First-principles data

With MACE-MPA-0 (machine-learned potential), we obtain for AgLiRh4 (Pmmm) a mean atomic volume of 14.4 Å3/atom.

With MACE-MPA-0 (machine-learned potential), we obtain for Hg2Mg2S3Se (R3m) (biaxially strained by -2% in the (11-20) plane) a mean atomic volume of 25.6 Å3/atom.

Calculations on AlPt3 (I4/mcm) with r2SCAN+SOC yield a mean atomic volume of 14.7 Å3/atom.

With HSE06 hybrid DFT, we obtain for CrMo3Ru2 (R-3m) a mean atomic volume of 14.4 Å3/atom.

Calculations on Mg2CoPtSb2 (P-4m2) with HISS yield a mean atomic volume of 19.1 Å3/atom.

With vdW-DF-cx, we obtain for In2Se (P-3m1) a mean atomic volume of 27.7 Å3/atom.

Calculations on MgCdPd3Si (R3m) (+0.8% uniaxial strain along [1-100]) with vdW-DF3-opt2 yield a mean atomic volume of 16.3 Å3/atom.

With r2SCAN+rVV10, we obtain for In2Ga4NP4As (P1) (-1% biaxial strain in the (100) plane) a mean atomic volume of 20.1 Å3/atom.

Calculations on C4Si3W (Amm2) (biaxially strained by -4.5% in the (001) plane) with DFT (PBEsol) yield a mean atomic volume of 10.5 Å3/atom.

With DFT (PBEsol), we obtain for Cd3MgSeTe3 (Cm) a mean atomic volume of 32.4 Å3/atom.

Calculations on 3R-S2W (ε_[1-100] = +2.4%, uniaxial) with DFT-LDA yield a mean atomic volume of 17.1 Å3/atom. Experimentally, unstrained S2W (R3m) has a volume of 17.74 Å³/atom (diffraction).

With DFT-LDA, we obtain for As4CdMgSi2 (I-4) a mean atomic volume of 23.3 Å3/atom.

With rigid-ion Morse (force field), we obtain for O6Ti2Zr (Cm) (remark: doubtful) a mean atomic volume of 11.8 Å3/atom.

With DFT (PBEsol), we obtain for SSe2TeZn4 (Pmm2) a mean atomic volume of 22.8 Å3/atom.

Calculations on IrNiPtZr (Pmmm) with rMS-RPBEl yield a mean atomic volume of 14.9 Å3/atom.

Calculations on AgCuPS4 (I-4) (-3% biaxial strain in the (001) plane) with HSE06 hybrid DFT yield a mean atomic volume of 21.7 Å3/atom.

Calculations on C3TaV2 (P-6m2) with DFT (PBEsol) yield a mean atomic volume of 9.9 Å3/atom.

With HSE06 hybrid DFT, we obtain for As4BaMg2Sr2 (C2/m) a mean atomic volume of 27.6 Å3/atom.

With r2SCAN meta-GGA, we obtain for HfZrMoRh (F-43m) a mean atomic volume of 17.6 Å3/atom.

With r2SCAN-L, we obtain for NbPt (P4/mmm) a mean atomic volume of 16.4 Å3/atom.

With DFT (PBEsol), we obtain for CrInRu2 (R-3m) (remark: not the ground state) a mean atomic volume of 14.4 Å3/atom.

Calculations on As5Ga7Sb2 (I-4m2) with GFN1-xTB (tight binding) yield a mean atomic volume of 25.5 Å3/atom.

With vdW-DF-cx, we obtain for Ag2MgSe4Si (I-42m) a mean atomic volume of 25.5 Å3/atom.

Calculations on BaNi2P4 (Immm) with rMS-RPBEl yield a mean atomic volume of 17.7 Å3/atom.